First-principles data

Formula & Symmetry & System & Functional & Remark & Result & expt. \\
\hline
CoFe₂Ni₂Pt & P4mm, No. 99 & under biaxial strain of -0.8% in the (110) plane & r2SCAN & - & lattice constant a 2.599 Å; lattice constant c 10.61 Å; density 11.20 g/cm³; mean distance to the nearest neighbour 2.510 Å; shortest distance from Fe to its first shell of neighbours 2.481 Å; longest distance from Fe to its first shell of neighbours 2.599 Å & - \\
NiCu3 & I4/mmm & - & r2SCAN & - & lattice constant a 3.571 Å; lattice constant c 6.981 Å; density 9.301 g/cm³; mean distance to the nearest neighbour 2.497 Å; shortest distance from Ni to another atom 2.497 Å & - \\
Sn7Si & R3m & +0.75% biaxial strain in the (11-20) plane & r2SCAN & - & lattice constant a 4.568 Å; lattice constant c 44.94 Å; density 5.302 g/cm³; mean distance to the nearest neighbour 2.756 Å; shortest distance from Si to its first shell of neighbours 2.621 Å; longest distance from Si to its first shell of neighbours 2.750 Å & - \\
columbium (Nb) & Fddd, No. 70 & at p = 3 GPa & PBEsol & - & lattice constant a 2.719 Å; lattice constant b 5.312 Å; lattice constant c 9.721 Å; density 8.791 g/cm³; mean distance to the nearest neighbour 2.719 Å; shortest distance from Nb to its first shell of neighbours 2.719 Å & Nb (Im-3m) at ambient pressure: density 8.57 g/cm³ (at STP) \\
CdB2O4 & Cccm & +0.8% uniaxial strain along [100] & r2SCAN & - & lattice constant a 4.067 Å; lattice constant b 8.049 Å; lattice constant c 8.064 Å; density 4.983 g/cm³; mean distance to the nearest neighbour 1.609 Å; shortest distance from B to its first shell of neighbours 1.467 Å & - \\
TaNi5 & F-43m & -2.4% uniaxial strain along [111] & r2SCAN & - & lattice constant a 6.497 Å; density 11.50 g/cm³; mean distance to the nearest neighbour 2.396 Å; shortest distance from Ta to its first shell of neighbours 2.671 Å; longest distance from Ta to its first shell of neighbours 2.836 Å; mean transverse strain 0.713 % & - \\
magnetite (triiron tetraoxide) & - & - & r2SCAN & - & lattice constant a 8.451 Å; density 5.096 g/cm³; mean distance to the nearest neighbour 1.962 Å; shortest distance from O to its first shell of neighbours 1.922 Å; longest distance from O to its first shell of neighbours 2.061 Å & a = 8.39 Å, density 5.18 g/cm³ (298 K) \\
Sc₆SiSn₂Te₃ & C2/m, No. 12 & at p = 2 GPa & r2SCAN & - & lattice constant a 7.057 Å; lattice constant b 12.21 Å; lattice constant c 7.147 Å; density 5.245 g/cm³; mean distance to the nearest neighbour 2.803 Å; shortest distance from Sn to its first shell of neighbours 2.857 Å & - \\
L12-ordered Au₃Cu & - & - & r2SCAN & - & lattice constant a 4.011 Å; density 16.84 g/cm³; mean distance to the nearest neighbour 2.836 Å & a = 3.965 Å (diffraction) \\
AuSbSn₂ & R3̄m, No. 166 & under biaxial strain of +2% in the (0001) plane & r2SCAN & - & lattice constant a 4.281 Å; lattice constant c 19.72 Å; density 8.853 g/cm³; mean distance to the nearest neighbour 2.920 Å; shortest distance from Au to its first shell of neighbours 2.868 Å; longest distance from Au to its first shell of neighbours 2.868 Å & - \\
GeNi₄Y & Cmmm, No. 65 & - & r2SCAN & - & lattice constant a 5.001 Å; lattice constant b 8.302 Å; lattice constant c 3.967 Å; density 7.993 g/cm³; mean distance to the nearest neighbour 2.477 Å; mean distance from Ge to its 8 nearest neighbours 2.418 Å & - \\
cadmium gallium oxide (CdGa₂O₄) & P4̄2m, No. 111 & under biaxial strain of -1.2% in the (001) plane & r2SCAN & - & lattice constant a 4.284 Å; lattice constant c 5.289 Å; density 5.403 g/cm³; mean distance to the nearest neighbour 1.897 Å; shortest distance from O to its first shell of neighbours 1.848 Å; longest distance from O to its first shell of neighbours 1.848 Å & unstrained CdGa2O4 (spinel, Fd-3m): density 6.62 g/cm³ (X-ray density) \\
Ga₂SSe₂ & Cm, No. 8 & under biaxial strain of -4.5% in the (100) plane & r2SCAN+D3(BJ) & doubtful & lattice constant a 20.20 Å; density 5.147 g/cm³; shortest distance from S to its first shell of neighbours 2.220 Å; longest distance from S to its first shell of neighbours 2.506 Å; strain normal to the (100) plane 5.161 % & - \\
Ge₅SSe₂Te₂ & R3m, No. 160 & under biaxial strain of +2% in the (0001) plane & r2SCAN & - & lattice constant a 4.084 Å; lattice constant c 52.24 Å; density 5.337 g/cm³; mean distance to the nearest neighbour 2.710 Å; shortest distance from Te to its first shell of neighbours 2.794 Å; longest distance from Te to its first shell of neighbours 3.266 Å & - \\
SnSi3 & P3m1 & at 4 GPa & r2SCAN & - & lattice constant a 3.959 Å; lattice constant c 6.593 Å; density 3.765 g/cm³; mean distance to the nearest neighbour 2.386 Å; shortest distance from Si to its first shell of neighbours 2.329 Å; longest distance from Si to its first shell of neighbours 2.562 Å & - \\
Mg5CdZn4Sn2 & I4/mmm & - & r2SCAN & - & lattice constant a 4.424 Å; lattice constant c 23.98 Å; density 5.187 g/cm³; mean distance to the nearest neighbour 2.898 Å; shortest distance from Mg to its first shell of neighbours 2.838 Å; longest distance from Mg to its first shell of neighbours 3.236 Å & - \\
Cu₃KP₂Rb₂ & R3̄m, No. 166 & - & HSE06 & - & lattice constant a 5.986 Å; lattice constant c 20.07 Å; density 3.701 g/cm³; mean distance to the nearest neighbour 2.725 Å; mean distance from P to its 3 nearest neighbours 2.249 Å & - \\
monoclinic Ga2S3 & Cc & +1.2% biaxial strain in the (001) plane & r2SCAN & - & lattice constant a 11.39 Å; lattice constant b 6.535 Å; lattice constant c 7.056 Å; density 3.492 g/cm³; longest distance from Ga to its first shell of neighbours 2.343 Å; strain normal to the (001) plane -0.412 % & Ga2S3 (monoclinic alpha'-Ga2S3, Cc): a = 11.127, b = 6.412, c = 7.038 Å (300 K, powder XRD, on the paper's own axes); unstrained Ga2S3 (monoclinic, Cc): density 3.7 g/cm³ (298 K) \\
4H-metallic silver & - & under biaxial strain of +1% in the (0001) plane & r2SCAN & - & lattice constant a 2.939 Å; lattice constant c 9.369 Å; density 10.23 g/cm³; mean distance to the nearest neighbour 2.892 Å; shortest distance from Ag to its first shell of neighbours 2.892 Å; longest distance from Ag to its first shell of neighbours 2.939 Å & unstrained Ag (Fm-3m): density 10.492 g/cm³ (polycrystal, 293 K, vacuum-distilled); unstrained Ag (P63/mmc): a = 2.886, c = 10 Å (diffraction) \\
In₃Pd₂ & P3̄m1, No. 164 & - & r2SCAN & doubtful: the k-mesh, or the interpolation on it, may be too coarse & lattice constant a 4.548 Å; lattice constant c 5.574 Å & a = 4.537, c = 5.508 Å \\
Nb2CrMn3 & P4/mmm & - & r2SCAN & - & lattice constant a 2.969 Å; lattice constant c 8.940 Å; density 8.483 g/cm³; mean distance to the nearest neighbour 2.548 Å; mean distance from Cr to its 8 nearest neighbours 2.492 Å & - \\
Pb3Se2Te & P-3m1 & - & PBEsol & - & lattice constant a 4.395 Å; lattice constant c 10.76 Å; density 8.373 g/cm³; mean distance to the nearest neighbour 3.083 Å & - \\
TiCoAl2 & Cmmm & - & r2SCAN & - & lattice constant a 3.977 Å; lattice constant b 3.978 Å; lattice constant c 6.877 Å; density 4.907 g/cm³; mean distance to the nearest neighbour 2.539 Å; mean distance from Co to its 8 nearest neighbours 2.449 Å & - \\
AgRb₂Sb & Cmcm, No. 63 & - & r2SCAN & - & lattice constant a 11.01 Å; lattice constant b 8.454 Å; lattice constant c 6.544 Å; density 4.369 g/cm³; mean distance to the nearest neighbour 3.214 Å; mean distance from Rb to its 15 nearest neighbours 4.049 Å & - \\
Al₃NP₂ & P3m1, No. 156 & at p = 10 GPa & HSE06 & - & lattice constant a 3.496 Å; lattice constant c 8.791 Å; density 2.800 g/cm³; mean distance to the nearest neighbour 2.079 Å; shortest distance from P to its first shell of neighbours 2.226 Å; longest distance from P to its first shell of neighbours 2.283 Å & - \\
AgAlAuY & Imm2, No. 44 & - & r2SCAN & - & lattice constant a 4.793 Å; lattice constant b 4.797 Å; lattice constant c 6.795 Å; density 8.944 g/cm³; mean distance to the nearest neighbour 2.937 Å; mean distance from Al to its 8 nearest neighbours 2.938 Å & - \\
V4C2PS & P-6m2 & - & r2SCAN & - & lattice constant a 3.091 Å; lattice constant c 10.75 Å; density 5.432 g/cm³; mean distance to the nearest neighbour 2.152 Å & - \\
ScInN2 & R3m & +0.75% uniaxial strain along [0001] & r2SCAN & - & lattice constant a 3.500 Å; lattice constant c 17.11 Å; density 5.154 g/cm³; mean distance to the nearest neighbour 2.121 Å; shortest distance from Sc to its first shell of neighbours 2.100 Å; longest distance from Sc to its first shell of neighbours 2.120 Å & - \\
strontium fluorotitanate (SrTiF₆) & R3̄m, No. 166 & under biaxial strain of -2.25% in the (0001) plane & r2SCAN & - & lattice constant a 6.996 Å; lattice constant c 7.072 Å; density 4.146 g/cm³; mean distance to the nearest neighbour 1.950 Å; shortest distance from Ti to its first shell of neighbours 1.861 Å; longest distance from Ti to its first shell of neighbours 1.861 Å & - \\
Ir₂RhV & P4/mmm, No. 123 & - & r2SCAN & - & lattice constant a 3.808 Å; lattice constant c 3.774 Å; density 16.33 g/cm³; mean distance to the nearest neighbour 2.681 Å; shortest distance from V to its first shell of neighbours 2.681 Å; longest distance from V to its first shell of neighbours 2.693 Å & - \\
Ba₄GeO₈Si & Pmn2₁, No. 31 & at p = 8 GPa & HSE06 & - & lattice constant a 5.679 Å; lattice constant b 7.399 Å; lattice constant c 10.04 Å; density 6.124 g/cm³; mean distance to the nearest neighbour 1.938 Å; shortest distance from Ge to its first shell of neighbours 1.729 Å & - \\
Ag₂Ca₃Pd & P4/mmm, No. 123 & - & r2SCAN & - & lattice constant a 3.629 Å; lattice constant c 10.85 Å; density 5.138 g/cm³; mean distance to the nearest neighbour 3.121 Å & - \\